Within DFT (r2SCAN), Na2BaMn6O14 (#5) is found to have a net moment of 0.78 μB per atom.
Within LAK, Mn3SO6 (#146) is found to have a net moment of 0.50 μB per atom.
Within DFT (PBEsol), SrMoN2 (#129) (at 20 gigapascals) is found to have a net moment of 0.16 μB per atom.
CuFe5Pt2 (#65) was studied in DFT (PBE), where its net moment equals 1.83 μB per atom.
Within WC, Nb3VO8 (C222) is found to have a net moment of 0.05 μB per atom.
Mn3Zn2Tl (#123) was studied in DFT (PBEsol), where its net moment equals 1.73 μB per atom.
MoCoSi (#216) was studied in optB88-vdW (remark: doubtful: the smearing may have much effect on the result), where its net moment equals 0.00 μB per atom.
eskolaite (Cr2O3) (-0.5% equibiaxial strain in (11-20)) was studied in DFT (PBE), where its net moment equals 0.00 μB per atom.
IrNi3 (#166) was studied in DFT (LDA), where its net moment equals 0.50 μB per atom.
Within DFT (PBE), rocksalt NiO (-1.2% equibiaxial strain in (001)) (remark: not the ground state; doubtful) is found to have a net moment of 0.80 μB per atom.
PrLiOS (#129) was studied in DFT (PBE), where its net moment equals 0.50 μB per atom.
CoNiSn2 (Pmm2) (+2.4% uniaxial strain along [100]) was studied in DFT (LDA), where its net moment equals 0.06 μB per atom.
L12 Ni3Mn (+1% equibiaxial strain in (111)) was studied in LAK, where its net moment equals 1.39 μB per atom. When unstrained Ni3Mn (Cu3Au type, Pm-3m) is measured, the saturation moment per atom is 1.1 μB (0 K, ordered).
Within PBE+U, CaMnO2 (#12) is found to have a net moment of 0.00 μB per atom.
Within DFT (PBE), Hf3Nb2Cr3N8 (Pm) is found to have a net moment of 0.42 μB per atom.
Within PBE+U, KFe11O17 (#160) is found to have a net moment of 0.17 μB per atom.
AgCuCr2O4 (#12) (under +6.75% shear between [100] and [010]) was studied in PBE+rVV10L+U, where its net moment equals 0.75 μB per atom.
Co4Ni3Cu (#47) (at 6 gigapascals) was studied in DFT (LDA), where its net moment equals 0.98 μB per atom.
spinel CuGa2O4 (Fd-3m) was studied in DFT (PBEsol) (remark: not the ground state), where its net moment equals 0.00 μB per atom.
Within DFT (PBEsol), quaternary Heusler CrFeCoGa (remark: doubtful) is found to have a net moment of 1.56 μB per atom. Measurements on CrFeCoGa (F-43m) find a saturation moment per atom of 0.5175 μB (cubic quaternary Heusler, LiMgPdSn type, 8 K, magnetisation isotherm).
ErZrC2 (R-3m) was studied in DFT (r2SCAN), where its net moment equals 0.75 μB per atom.
Within DFT (PBEsol), FeAs (#194) is found to have a net moment of 0.47 μB per atom.
Ta3FeAl2B (#227) was studied in DFT (PBE), where its net moment equals 0.00 μB per atom.
Li3Cr3SiO8 (P2) was studied in DFT (r2SCAN), where its net moment equals 0.20 μB per atom.